Calculated properties

ZrNCl (space group R-3m) / r2SCAN+rVV10 / average volume per atom 17.3 Å3/atom [observed: volume = 17.29 Å³/atom (diffraction)]
orthorhombic chromium monoboride / r2SCAN / average volume per atom 8.3 Å3/atom [observed: volume = 8.50 Å³/atom (diffraction)]
Y3Ni2PdIn3 (space group P-62m) / r2SCAN / average volume per atom 20.7 Å3/atom
ZnGa2Sn2S8 (zinc gallium tin sulfide) (space group P-4) / r2SCAN+rVV10 / average volume per atom 23.2 Å3/atom
Lu2Os intermetallic (space group I4/mmm) / PBE / average volume per atom 23.4 Å3/atom
Th4B (space group Pm-3m) / r2SCAN+rVV10 / average volume per atom 28.8 Å3/atom
CsNa3BaO3 (cesium sodium barium oxide) (space group Imm2) / r2SCAN / average volume per atom 19.5 Å3/atom
Sr2AgO2At (space group R-3m) / r2SCAN / average volume per atom 25.6 Å3/atom
C15 LaNi2 / r2SCAN / average volume per atom 16.3 Å3/atom [observed: volume = 15.86 Å³/atom (diffraction)]
ZrPtAu intermetallic (space group Pnma) / PBEsol / average volume per atom 17.6 Å3/atom
TlLaThN2 (thallium lanthanum thorium nitride) (space group I4mm), treated as non-magnetic / r2SCAN / average volume per atom 23.5 Å3/atom
Ni2RhZn2 (space group C2/m) / r2SCAN / average volume per atom 12.2 Å3/atom
PdCu4 intermetallic (space group P4_2/m) / PBE / average volume per atom 12.7 Å3/atom [observed: volume = 12.44 Å³/atom (diffraction)]
TiNbPd8 intermetallic (space group Pmm2) / r2SCAN / average volume per atom 15.0 Å3/atom
ThTcRuP2 (space group P4/nmm) / r2SCAN / average volume per atom 16.8 Å3/atom
K2B4N4S (space group P6_3/mmc) / r2SCAN / average volume per atom 17.1 Å3/atom